Calculated properties

niobium manganese carbide NbMnC [Pnc2], uniaxial strain ∥ [001]: +3.6% / SevenNet-0 (machine-learned potential) / V/N 12.1 A^3/atom
Cu2ZnSnS3Se [P1], uniaxial strain ∥ [010]: +2.4% / DFT (r2SCAN) / total energy per atom referenced to zero strain 1.969 meV/atom / stress along the uniaxial loading direction (positive for tension) 1.282 GPa
Pb4Mg4S7Se [Cm], +1% biaxial strain in the (100) plane, other dimensions held / DFT (PBEsol) / calculated band gap 1.33 eV
LiNiO2 [P4/mmm] / CHGNet 0.3.0 (machine-learned potential) (remark: without LO-TO splitting) / highest Γ-point phonon frequency 490 cm^-1 [observed: LiNiO2 (R-3m): highest zone-centre phonon 545 cm⁻¹ (powder, Raman scattering)]
potassium lanthanum silicide KLaSi4 [Pmmm] / DFT (PBEsol) / V/N 24.4 A^3/atom
sodium copper hafnium selenide NaCu3HfSe4 [P-43m] / DFT (PBEsol) / directionally averaged hole effective mass (harmonic mean) 0.671 mₑ
CeOSe [F-43m] / r2SCAN+D3(BJ) (remark: doubtful) / conduction-band effective mass 3.70 mₑ
niobium iron antimonide NbFeSb [F-43m] / B3LYP / calculated band gap 1.66 eV [observed: band gap 0.41 eV (room-temperature FTIR reflectance)]
ordered Sn0.5GeSi1.5N4 [C2], -1.6% equibiaxial strain in (001) / DFT (r2SCAN) / length of lattice vector a 9.327 angstrom / b-axis length 6.680 angstrom / cell length c 6.610 angstrom / ρ_calc 5.084 g cm⁻³ / average nearest-neighbor distance 1.756 angstrom / min. Sn–1NN distance 1.964 angstrom
ordered NaMnAs0.5Sb0.5 [P4mm], under uniaxial strain of +2.4% in the [110] direction, other dimensions fixed / DFT (PBEsol) / net magnetization 0.00 Bohr magnetons per atom
NbCrN2 [P4/mmm] / hybrid DFT (HSE06) / net magnetization 0.58 Bohr magnetons per atom
TaMoSe4 [P-6m2] / DFT (r2SCAN) (remark: doubtful: it includes the strain energy of another functional's geometry) / ΔHf -0.83 eV per atom
ordered Sn0.25Si0.75O2 [C2], +3% equibiaxial strain in (001) / DFT (PBEsol) / longest O–X distance (X = first-shell neighbor) 1.635 angstrom / strain component in the direction normal to (001) 0.059 %
ordered PdPtSe0.5S0.5Te [P3m1] / DFT (PBE) / electronic density of states near the Fermi level (within about 0.2 eV) 0.510 states/eV per atom
BN [Fmm2], uniaxial strain ∥ [001]: -2% / rev-vdW-DF2 / length of lattice vector a 2.525 angstrom / b-axis length 6.528 angstrom / cell length c 4.258 angstrom / ρ_calc 2.349 g cm⁻³ / average nearest-neighbor distance 1.428 angstrom / min. N–1NN distance 1.428 angstrom [observed: unstrained BN (zincblende, F-43m): density 3.4 g/cm³ (technical-grade ceramic, approximate guide value)]
TiMo2Si2C5 [R3m], +3% uniaxial strain along [1-100] / SevenNet-0 (machine-learned potential) / V/N 11.9 A^3/atom
ordered In0.5Al1.5O3 [R-3], R-3-ordered, unlike-pair fraction 50% / MACE-MPA-0 (machine-learned potential) / shear sound speed (polycrystalline) 4.535 km/s / ΘD (elastic) 703.9 K
lead ruthenium oxide PbRuO3 [Pm-3m] / optB88-vdW / electronic density of states near the Fermi level (within about 0.2 eV) 0.622 states/eV per atom / spin polarization near the Fermi level -5.77 % / highest spin moment of any atom 0.864 Bohr magnetons
yttrium iodide YI3 [P-31m] / rev-vdW-DF2 / calculated band gap 2.61 eV
Nb-Ti compound NbTi [Pm-3m] / SCAN / electronic density of states near the Fermi level (within about 0.2 eV) 1.965 states/eV per atom / average electron speed at the Fermi level 3.903 10⁵ m/s
indium gallium aluminum nitride InGa4AlN6 [Cm] / DFT (r2SCAN) / lowest zone-center optical phonon frequency (negative if imaginary) 135.0 cm^-1 / average ε∞ 5.469 / zero-frequency electronic refractive index (directional average) 2.339
Pt-Ni-Al compound PtNi3Al4 [R3] / DFT-LDA / ΔHf -0.78 eV per atom
tin platinum sulfide SnPtS4 [P-3m1] / rev-vdW-DF2 / directionally averaged hole effective mass (harmonic mean) 1.530 mₑ / modulus of rigidity (Hill average) 27.38 GPa / Young's modulus (Voigt–Reuss–Hill average) 67.89 GPa / second-order elastic constant C11 158.5 GPa / second-order elastic constant C12 45.19 GPa
Al3As2Sb [Cm], +3% equibiaxial strain in (001), other strain components zero / DFT-LDA / calculated smallest direct gap 1.113 eV
indium niobium carbide InNbC2 [P63mc], -1.5% equibiaxial strain in (0001) / DFT (PBE) / calculated band gap 0.50 eV
H4MgO2BrCl [Cm] / MS2 (remark: doubtful) / directionally averaged hole effective mass (harmonic mean) 1.631 mₑ
indium gold gallium phosphide In2AuGaP4 [Pmm2], +2.4% equibiaxial strain in (100), other strain components zero / PET-MAD-S 1.6 (machine-learned potential) / total energy per atom referenced to zero strain 13.35 meV/atom / mean in-plane stress σ∥ (positive = tensile) 3.642 GPa
LuMn4B3O10 [Cm] / DFT (r2SCAN) / net magnetization 0.00 Bohr magnetons per atom
PbPTe3 [P21/c] / DFT-LDA (remark: doubtful) / conduction-band effective mass 0.34 mₑ
HfMoN2 [P-3m1] / SevenNet-l3i5 (machine-learned potential) / lowest zone-center optical phonon frequency (negative if imaginary) 85.73 cm^-1
EuAu3Si [P4/nmm] / PBE+U / length of lattice vector a 6.384 angstrom / cell length c 5.334 angstrom
hexagonal LaBr3 [P63/m], +2.4% equibiaxial strain in (0001), other strain components zero / DFT (PBEsol) (remark: without LO-TO splitting) / highest Γ-point phonon frequency 148 cm^-1